Computed values

- rhombohedral ordered LaAs0.5Sb0.5 (No. 166): GAM volume per atom 33.8 Å3/atom
- trigonal MoHf2SiC4 (No. 156), uniaxial strain ∥ [1-100]: +1.5%: PBEsol (remark: doubtful: the cells may differ in a second way, such as a distortion that only some of them made, so their differences needn't come from the stated change; without LO-TO splitting) highest optical phonon frequency at Γ 774 1/cm
- hexagonal NiFeP (No. 189): MS0 DOS near E_F (about ±0.2 eV) 0.403 states/eV per atom, spin polarisation in the vicinity of the Fermi level 14.46 %, largest local spin magnetic moment μ_spin 1.864 μ_B
- CdI2-type hafnium diselenide: rVV10 computed E_g 0.42 eV [measured: band gap = 1.1 eV]
- tetragonal ScKFr2Br2Cl4 (No. 139): r2SCAN+SOC harmonic mean of the directional hole effective masses 2.113 mₑ
- cubic Laves phase Rh2La: r2SCAN frequency of the lowest Γ-point optical mode (negative values denote imaginary frequencies) 64.25 1/cm
- A15 PdTi3: r2SCAN volume per atom 16.0 Å3/atom
- Ag2SeI4 (I4/m): WC computed E_g 1.41 eV
- cubic AlPtNb6 (No. 200): PET-MAD-S 1.6 (machine-learned potential) bulk elastic modulus 146 GPa
- monoclinic ordered Rb2Sn1.5Ge0.5SbBi (No. 8): PBEsol bulk elastic modulus 23 GPa
- orthorhombic Zn4AuCuLa2Ge2 (No. 38): PET-MAD-S 1.6 (machine-learned potential) formation energy from the elements -0.57 eV per atom
- orthorhombic Ga3As2Sb (No. 36): PBEsol formation energy from the elements -0.22 eV per atom
- ErCu4Zn (F-43m): HISS DOS near E_F (about ±0.2 eV) 0.350 states/eV per atom, spin polarisation in the vicinity of the Fermi level 0.19 %, largest local spin magnetic moment μ_spin 3.022 μ_B
- cubic Cu2LaMg (No. 225), under biaxial strain of +2.4% in the (111) plane: optB88-vdW (remark: doubtful) energy relative to the unstrained structure 2.972 meV atom⁻¹
- TiAuAl2 (P4/mmm): HSE06 (remark: without LO-TO splitting) highest optical phonon frequency at Γ 353 1/cm
- tetragonal TaHfAlO6 (No. 102): r2SCAN calculated density 8.080 g cm⁻³, mean nearest-neighbour (NN) spacing 1.947 Å, cell length a 4.659 Å, c-axis length 9.133 Å, mean distance between the aluminum site and the 6 closest atoms 1.931 Å
- rhombohedral ordered Ga0.8Al0.2P0.6As0.4 (No. 160), +3% (10-10) biaxial strain, out-of-plane dimension fixed: r2SCAN (remark: doubtful) total (electronic + ionic) dielectric constant 12.6
- tetragonal RuNi (No. 123), at the lattice parameters of NiPt: LDA (VWN) DOS near E_F (about ±0.2 eV) 1.519 states/eV per atom, mean Fermi velocity ⟨v_F⟩ 3.509 10⁵ m/s, largest local spin magnetic moment μ_spin 0.000 μ_B
- rhombohedral Be2Cd3Se2Te3 (No. 160): HLE16 conduction-band effective mass 0.21 mₑ
- tetragonal AlNi2Mo (No. 123): BEEF-vdW DOS near E_F (about ±0.2 eV) 0.882 states/eV per atom
- tetragonal Ag2TeI4 (No. 87): HSE06 computed minimum direct energy gap 2.482 eV
- cubic Cu4AuZr (No. 216): r2SCAN+rVV10 volume per atom 13.6 Å3/atom
- trigonal Ti2VSiC4 (No. 156), uniaxial strain ∥ [11-20]: -1%: PET-OMat-S (machine-learned potential) energy relative to the unstrained structure 0.772 meV atom⁻¹, applied uniaxial stress (σ > 0 for tension) -2.088 GPa
- tetragonal CoFeSrSi2 (No. 119), +2.25% (001) biaxial strain, out-of-plane dimension fixed: HSE06 computed E_g 0.00 eV